r²SCAN gives V substituting for Ti (site 2 of 2) in Ca3LaTi4O12 (space group Pm) (1 in 8) a N(E) within ~0.4 eV of EF of 0.159 states/eV per atom, a spin polarization near EF of 31.33 % and a cell spin magnetic moment of 2.635 Bohr magnetons.

GGA-PBEsol gives AgNi₃In (space group C2/m, #12) a magnetic moment per atom of 0.00 μB per atom.

GGA-PBEsol gives Sc₃Hf₃MnTe₂ (space group P-62m, #189) a N(E) within ~0.4 eV of EF of 0.969 states/eV per atom, a spin polarization near EF of 0.28 %, a largest local magnetic moment (spin contribution) of 0.809 Bohr magnetons, a MAE per atom (> 0 for easy axis) of -0.028 meV atom⁻¹, a Ku of -0.219 MJ/m³ and a local orbital moment on the most magnetic species of -0.021 Bohr magnetons.

GGA-PBEsol gives the (1 1 0) MnGe₄Se₅ surface (space group I4, #79) (t_film = 12.3 Å) a γ_surf of 0.34 J/m^2.

GGA-PBEsol gives the (1 0 0) Co₃Ga surface (space group I4/mmm, #139) (t_film = 3.6 Å) a theoretical band gap Eg of 0.00 eV.

r²SCAN gives Ba₂Al₇Ge (space group P-4m2, #115) a N(E) within ~0.4 eV of EF of 0.260 states/eV per atom.

r2SCAN+SOC gives the (1 0 0) LaRuGe₃ surface (space group I4mm, #107) (t_film = 8.8 Å) (remark: doubtful: it includes the strain energy of another functional's geometry) a γ_surf of 1.16 J/m^2.

OFR2 predicts that the point defect Hg_{Zn} (next to 4 S) in CdZnSSe (space group P-4m2, #115) (1 of 8 replaced) has a theoretical largest eigenvalue gap in the neighborhood of the Fermi level of 0.975 eV and a theoretical E_LUMO − E_HOMO of 0.975 eV. As measured, Cd0.5Zn0.5S0.5Se0.5 (wurtzite, P63mc) has a band gap of 2.45 eV (film, 300 K, optical transmission).

PET-MAD-S 1.6+D3(BJ) (machine-learned potential) predicts that Bi4STe5 (space group Cm) has a volume per atom of 33.5 Å3/atom.

N12 gives Ta₃Ru₃GeSi₂ (space group P-62m, #189) a formation enthalpy of -0.67 eV per atom.

PET-MAD-S 1.6 (machine-learned potential) gives the (1 1 0) W₄Mo₅ surface (space group I4/mmm, #139) (t_film = 6.7 Å) a γ_surf of 3.18 J/m^2.

DFT-LDA gives a film, in (001) orientation, of MgCd₄O₅ (thickness ≈ 9 Å, Ca substituted for the outermost Cd) an IP of 4.36 eV.

HSE predicts that the (1 0 0) GdFeO3-type BiMnO₃ surface (t_film = 11.2 Å) has an IP of 5.88 eV.

GGA-PBEsol predicts that the (11-20) Li₂HCl surface (space group R-3m, #166) (t_film = 8.3 Å) has a theoretical band gap Eg of 3.43 eV.

GGA-PBEsol gives CdTe (space group C2, #5) a length of lattice vector a of 7.835 angstrom, a b lattice parameter of 4.524 angstrom, a cell parameter along the c axis of 10.26 angstrom, a crystallographic density Dx of 6.574 g cm⁻³, an avg. NN distance rNN of 2.833 angstrom and a Te–neighbour distance averaged over the 4 closest atoms of 2.836 angstrom. When CdTe (F-43m) is measured, the density is 5.85 g/cm³ (polycrystal, hot-pressed).

r2SCAN+rVV10 predicts that HfTiNi₂ (space group P2₁/m, #11) has a N(E) within ~0.2 eV of EF of 0.601 states/eV per atom.

GGA-PBEsol gives KRbReBr₆ (space group F-43m, #216) (remark: not the ground state; doubtful: the cell and its end members may not have kept one structure) an energy relative to the composition-weighted average of Rb₂ReBr₆ and K₂ReBr₆ in their Fm-3m forms of 0.381 meV atom⁻¹.

r²SCAN gives HfZr7S4 (space group P-3m1) (middle pair) a shortest Hf···Hf pair distance d_min of 4.654 angstrom.

r²SCAN gives a neutral Cd vacancy in KCd2F5 (space group Immm) (32-atom cell) an average outward displacement of the defect's nearest neighbors of 0.217 angstrom and a maximum host-atom displacement of 0.439 angstrom.

GGA-PBEsol predicts that the (1 1 0) InCu₃O₂ surface (space group Cmce, #64) (t_film = 6.9 Å) has a γ_surf of 0.57 J/m^2.

GGA-PBEsol gives the (11-20) SnGe₄Se₄Te surface (space group R3m, #160) (t_film = 8.0 Å) a γ_surf of 0.31 J/m^2.

HSE gives Cs₃Rb₂AuSb₂ (space group R-3m, #166) an elastic tensor component C44 of 3.82 GPa, a VRH Poisson's ratio of 0.302, a polycrystalline longitudinal sound velocity of 2.213 km/s, a speed of sound (shear waves, polycrystal) of 1.180 km/s and a Debye temperature from elastic constants of 111.2 K.

HSE predicts that Ni3AsS (space group Pmc21) has a theoretical band gap Eg of 0.00 eV.

GGA-PBEsol predicts that Ba₂SrIn₂P₄ (space group C2/m, #12) has a volume per atom of 27.2 Å3/atom.

r2SCAN+D3(BJ) gives CsRbBr₂F₂ (space group I4mm, #107) a hole effective mass mh* harmonically averaged over directions of 2.424 m_e.

HISS predicts that the (1 0 1) Y₅NiAu₄ surface (space group P4/mmm, #123) (t_film = 10.3 Å) (remark: doubtful: it includes the strain energy of another functional's geometry) has a γ_surf of 1.24 J/m^2.

GGA-PBEsol gives Mg₂BiN (space group R-3m, #166) (remark: without LO-TO splitting) a highest Γ-point phonon frequency of 456 cm^-1.

r2SCAN0 gives HCuTlSO₅ (space group P2₁/m, #11) (remark: doubtful) a theoretical largest eigenvalue gap in the neighborhood of the Fermi level of 5.181 eV.

GGA-PBEsol predicts that the (0 1 0) Tl₂Cu₂ZrS₄ surface (space group C2/m, #12) (t_film = 7.4 Å) has an IP of 5.09 eV.

DFT-LDA predicts that an isolated sheet of W₂SeTe₃ (space group P2/m, #10) (layer count 1) (remark: doubtful) has an IP of 5.20 eV.

vdW-DF-cx gives the (001) surface of MgSc3In (space group Cmcm) (9.3 Å film) (remark: doubtful: it includes the strain energy of another functional's geometry) a γ_surf of 1.38 J/m^2.

PET-OMat-S (machine-learned potential) predicts that Fe substituting for Ir (site 2 of 2) in VCrIr6 (space group P-6m2) (1 in 18) has a substitution energy of 0.39 eV.